monoclinic Ac2MgTiS6 in P2_1/c
functional: r2SCAN+rVV10
mean atomic volume: 22.5 Å³/atom

Sr3Bi3Ge3(OH)2Se9F in C2/m, (001) surface
functional: r2SCAN+rVV10
surface energy σ: 0.13 J m⁻²

cubic NaCu6O8 in Fm-3m
functional: r2SCAN
bulk modulus B: 139 GPa

orthorhombic CsLaMgTe3 in Cmcm
functional: r2SCAN
enthalpy of formation: -1.54 eV/atom

rhombohedral IrSi64 in R-3m
functional: r2SCAN
enthalpy of formation: 0.03 eV/atom

orthorhombic Fe3NiAl4 in Pmma
functional: r2SCAN
mean atomic volume: 12.2 Å³/atom

orthorhombic Ba3Si4 in Cmcm
functional: r2SCAN
theoretical density: 3.90 g/cm3
signed distance to the hull of all other phases (positive above): 57 meV/atom
cohesive energy: 4.00 eV/atom
total density of states (TDOS) at EF: 0.10 per eV per atom

rhombohedral RhRu3Te8 in R-3
functional: r2SCAN
magnetic moment per atom: 0.00 Bohr magnetons per atom

trigonal Pb2CdS3 in P3m1
functional: r2SCAN+rVV10
theoretical density: 7.17 g/cm3
signed distance to the hull of all other phases (positive above): 30 meV/atom
cohesive energy: 3.47 eV/atom

rhombohedral Ca2PbZrO6 in R3, neutral point defect V_O, under oxygen-rich conditions
functional: r2SCAN
defect formation energy: 2.54 eV

cubic SmPaO4 in Fd-3m
functional: r2SCAN
mean atomic volume: 13.4 Å³/atom

orthorhombic La2PdGa in Pmmn
functional: r2SCAN
enthalpy of formation: -0.76 eV/atom

orthorhombic ordered CdTe0.75S0.25 (010) in Pmm2
functional: r2SCAN+rVV10
surface energy σ: 0.39 J m⁻²

cubic Rb2NaGdH6 in Fm-3m
functional: an estimate of Ce³⁺'s light (PBEsol ΔSCF and a learned potential's force constants, scaled to measurement)
remark: in a strongly distorted host
estimated photon energy of 5d → 4f emission from trivalent cerium: 1.73 eV

Pd7Te in Fm-3m
functional: r2SCAN
mean atomic volume: 15.7 Å³/atom

KIr(SO4)2 in C2/m
functional: HSE06
mean atomic volume: 13.9 Å³/atom